{"compound": "Ga3InS2Se2", "space_group": "P3m1, No. 156", "system": "+2% biaxial strain parallel to (0001)", "method": "PBE+D3(BJ)", "CBM effective mass [m_0]": 0.11}
{"compound": "S8SnTi3", "space_group": "P-4m2, No. 115", "method": "PET-OMat-S (machine-learned potential)", "enthalpy of formation [eV/atom]": -0.8}
{"compound": "AlAsIn3Sb3", "space_group": "Pmmm, No. 47", "system": "uniaxial strain ∥ [100]: +0.8%", "method": "SevenNet-0 (machine-learned potential)", "E_strain [meV/atom]": 0.227, "stress along the uniaxial loading direction (positive for tension) [GPa]": 0.350}
{"compound": "Cu2Pt", "space_group": "P-3m1, No. 164", "method": "DFT-PBE", "volume [Å³/atom]": 13}
{"compound": "AlW3", "space_group": "Immm, No. 71", "system": "uniaxial strain ∥ [001]: +3.6%", "method": "EAM (force field)", "volume [Å³/atom]": 17}
{"compound": "In3N6Sc2Y", "space_group": "P3m1, No. 156", "method": "DFT (LDA)", "hole effective mass (harmonic mean over directions) [m_0]": 0.404}
{"compound": "PbCa2F6", "space_group": "P-3m1", "method": "DFT-PBEsol", "C13 [GPa]": 63.86, "C33 [GPa]": 123.6, "C44 [GPa]": 40.36}
{"compound": "O2Si", "space_group": "I4_1/amd, No. 141", "experiment": "O2Si (alpha quartz, P3121): formation enthalpy -910.94 kJ/mol", "method": "DFT-PBE", "enthalpy of formation [eV/atom]": -2.5}
{"compound": "AuB2C2Li", "space_group": "P-3m1, No. 164", "method": "MACE-MPA-0 (machine-learned potential)", "remark": "doubtful: it relaxed to a cell whose proportions differ from the given one's by over 8%", "C44 [GPa]": 3.01}
{"compound": "B6Fe3Nd4", "space_group": "R-3m, No. 166", "method": "DFT-PBE", "enthalpy of formation [eV/atom]": -0.3}
{"compound": "SiGe", "space_group": "C2/m", "method": "DFT-PBEsol", "volume [Å³/atom]": 21}
{"compound": "LiNaNb2O6", "space_group": "R3, No. 146", "method": "DFT-PBEsol", "lowest optical phonon frequency at Γ (imaginary shown as negative) [cm⁻¹]": 125.8, "ε_∞ (isotropic average)": 5.366, "orientationally averaged refractive index in the long-wavelength limit": 2.317, "n_e − n_o": -0.058}
{"compound": "monoclinic Cu2GeS3", "space_group": "Cc", "experiment": "formation enthalpy -213.7 kJ/mol (298 K, EMF with Cu4RbCl3I2 solid electrolyte)", "method": "DFT-PBEsol", "enthalpy of formation [eV/atom]": -0.4}
{"compound": "HfNbTi2O8", "space_group": "Pmmm", "method": "DFT-PBEsol", "enthalpy of formation [eV/atom]": -3.1}
{"compound": "alpha-quartz BeF2", "space_group": "P3_121, No. 152", "method": "GLLB-SC", "CBM effective mass [m_0]": 0.72}
{"compound": "HfPtSi", "space_group": "F-43m", "method": "PET-MAD-S 1.6 (machine-learned potential)", "K_0 [GPa]": 174}
{"compound": "Pt2BeGa", "space_group": "Fm-3m", "method": "SevenNet-0 (machine-learned potential)", "lowest optical phonon frequency at Γ (imaginary shown as negative) [cm⁻¹]": -155.7}
{"compound": "Al2AsSb", "space_group": "P-4m2, No. 115", "method": "DFT-PBE", "enthalpy of formation [eV/atom]": -0.3}
{"compound": "MoS2Se6W3", "space_group": "Pm, No. 6", "system": "uniaxial strain ∥ [010]: +1.5%", "method": "GLLB-SC", "calculated lowest direct band-gap energy E_dir [eV]": 1.586}
{"compound": "ZrHf2S6", "system": "sheet", "method": "vdW-DF-cx", "EA [eV]": 5.4}
{"compound": "B12Th", "space_group": "Fm-3m, No. 225", "system": "-1.2% biaxial strain parallel to (111)", "method": "DFT (LDA)", "calculated band gap [eV]": 0.0}
{"compound": "HfMo", "space_group": "Cmmm", "method": "DFT (r2SCAN)", "calculated band gap [eV]": 0.0}
{"compound": "Sr2HfSnO6", "space_group": "I4/m", "system": "-2% uniaxial strain along [110]", "method": "PBE0@PBE", "calculated band gap [eV]": 6.4}
{"compound": "O5TaV", "space_group": "P2/m, No. 10", "system": "at 2.5 gigapascals", "method": "DFT (r2SCAN)", "length of lattice vector a [Å]": 3.781, "lattice constant b [Å]": 3.650, "length of lattice vector c [Å]": 12.56, "volumetric mass density [g/cm³]": 6.024, "average nearest-neighbor distance [Å]": 1.830, "shortest O–neighbor distance in the first coordination shell [Å]": 1.727}